First-principles data

r2SCAN+D3(BJ) predicts that trigonal NaCuIn<sub>2</sub>I<sub>8</sub> in P3m1, no. 156 (1:1 superlattice) has a DOS within ~0.4 eV of E<sub>F</sub> of 0.722 states/eV per atom and a highest spin magnetic moment among all atomic sites of 0.000 μB.
PBEsol predicts that tetragonal HfZrSiGeO<sub>8</sub> in I-4, no. 82 (1:1 superlattice) has a ΔH<sub>f</sub> of -2.97 eV per atom.
PBEsol predicts that orthorhombic FeSeS in P2<sub>1</sub>2<sub>1</sub>2, no. 18 (2:2 superlattice) has a D<sub>calc</sub> of 6.366 g/cm³, a ⟨d<sub>NN</sub>⟩ of 2.236 Å, a cell parameter a of 4.565 Å, a b lattice parameter of 5.531 Å, a lattice parameter c of 6.895 Å and a mean interatomic distance between sulfur and its 4 nearest neighbouring atoms of 2.279 Å.
MACE-MPA-0 (machine-learned potential) predicts that trigonal InAlPBi in P3m1, no. 156 has a ΔH<sub>f</sub> of -0.05 eV per atom.
r²SCAN gives a free-standing 2D crystal of WSTe (double layer, interlayer rotation 180°, S at the W top site) (remark: doubtful) an electron affinity (EA) of 3.00 eV.
PBE gives Co2Ni2SiGe3 in Pm (1 + 1 superlattice) a mean interatomic distance between nickel and its 10 nearest neighbouring atoms of 2.577 Å and a mean interatomic distance between cobalt and its 10 nearest neighbouring atoms of 2.539 Å.
LDA predicts that hexagonal Y<sub>2</sub>MnNiO<sub>6</sub> in P-6m2, no. 187 (1:1 superlattice) has a ΔH<sub>f</sub> of -2.68 eV per atom.
r2SCAN+D3(BJ) predicts that a free-standing 2D crystal of Ti<sub>2</sub>Te<sub>2</sub>P (two monolayers stacked with a 180° twist, tellurium above tellurium) has a DOS within ~0.2 eV of E<sub>F</sub> of 0.397 states/eV per atom and an interlayer binding energy E<sub>b</sub> of the two sheets of 0.303 J/m².
PBE gives In4AsPSb2 in P2221 (2 + 2 superlattice) a ΔH<sub>f</sub> of -0.16 eV per atom.
PBE gives rhombohedral SrCaNCl in R3m, no. 160 a cell parameter a of 3.783 Å, a lattice parameter c of 20.66 Å, a D<sub>calc</sub> of 3.446 g/cm³, a ⟨d<sub>NN</sub>⟩ of 2.644 Å and a mean interatomic distance between strontium and its 3 nearest neighbouring atoms of 2.582 Å.
LDA+SOC predicts that a free-standing 2D crystal of ordered GaTe<sub>0.5</sub>Se<sub>0.5</sub> (180°-twisted bilayer with Te in the hollow position) (remark: doubtful) has an electron affinity (EA) of 4.81 eV.
PBEsol gives rhombohedral LiAg in R-3m, no. 166 (2:2 superlattice) a mean atomic volume of 16.6 Å³ per atom. When LiAg (Pm-3m) is measured, the volume is 15.90 Å³/atom (diffraction).
PBEsol gives Fe2Co3Ni3 in P-4m2 a DOS within ~0.4 eV of E<sub>F</sub> of 0.870 states/eV per atom, a spin polarization P close to the Fermi level of -56.96 % and a highest spin magnetic moment among all atomic sites of 2.773 μB.
HSE06 gives a free-standing 2D crystal of molybdenum ditelluride (double layer, interlayer rotation 180°, Te at the Mo top site) a calculated lowest direct band-gap energy E<sub>dir</sub> of 1.563 eV.
PBE+D3(BJ) predicts that a sheet of CdCl2 (two layers, turned 180°, Cl over Cl) has an electron affinity (EA) of 4.14 eV.
SCAN predicts that Mn6Hg2CN in P4/mmm has a DOS within ~0.4 eV of E<sub>F</sub> of 0.359 states/eV per atom, a spin polarization P close to the Fermi level of -24.82 % and a highest spin magnetic moment among all atomic sites of 3.587 μB.